1. delafossite CuAlO2 in R-3m: PBEsol compression modulus 182 GPa; vs experiment: bulk modulus 200 GPa (high-pressure X-ray diffraction)
2. Ga₂AsN in P4̄m2: PET-OMAD-S (machine-learned potential) compression modulus 104 GPa
3. TaW₂C₃ in P6̄m2: r2SCAN compression modulus 366 GPa
4. NbTa₂C₃ in I4/mmm: r2SCAN compression modulus 329 GPa
5. YInScN₃ in P3m1: PBEsol compression modulus 185 GPa
6. ordered CsI₀.₇₅Br₀.₂₅ in Im3̄m: PBEsol compression modulus 13 GPa
7. AgInTe₂ (silver indium ditelluride) in I4̄2d: PET-OMAD-S (machine-learned potential) compression modulus 40 GPa; vs experiment: bulk modulus 34.01 GPa (powder)
8. B4 magnesium monosulfide: WC compression modulus 55 GPa; vs experiment: MgS (Fm-3m): bulk modulus 78.9 GPa
9. ordered In₀.₇₅Ga₀.₂₅N in P4̄m2: PET-OMAD-S (machine-learned potential) compression modulus 140 GPa
10. rock-salt thallium monochloride: PBEsol compression modulus 23 GPa; vs experiment: TlCl (CsCl type, Pm-3m): bulk modulus 23.63 GPa (single crystal, 298 K, adiabatic, ultrasonic pulse)
11. ordered Si₀.₅Ge₀.₂₅Sn₀.₂₅ in Pmm2, +1.5% (001) biaxial strain: PBEsol compression modulus 65 GPa
12. BN in F-43m: PBEsol compression modulus 385 GPa; vs experiment: bulk modulus 395 GPa (zinc blende, single crystal, 295 K, x-ray diffraction in diamond anvil cell)
13. CsCl-type CdCa: PBEsol compression modulus 36 GPa
14. TiTaC in P3m1: PET-OMAD-S (machine-learned potential) (remark: doubtful: the cell is unstable against strain in DFT) compression modulus 180 GPa
15. ordered Ga₀.₅Al₀.₅N in R3̄m: PBEsol compression modulus 249 GPa
16. ordered Rb₀.₇₅K₀.₂₅Br in Pm3̄m: PET-OMAD-S (machine-learned potential) compression modulus 14 GPa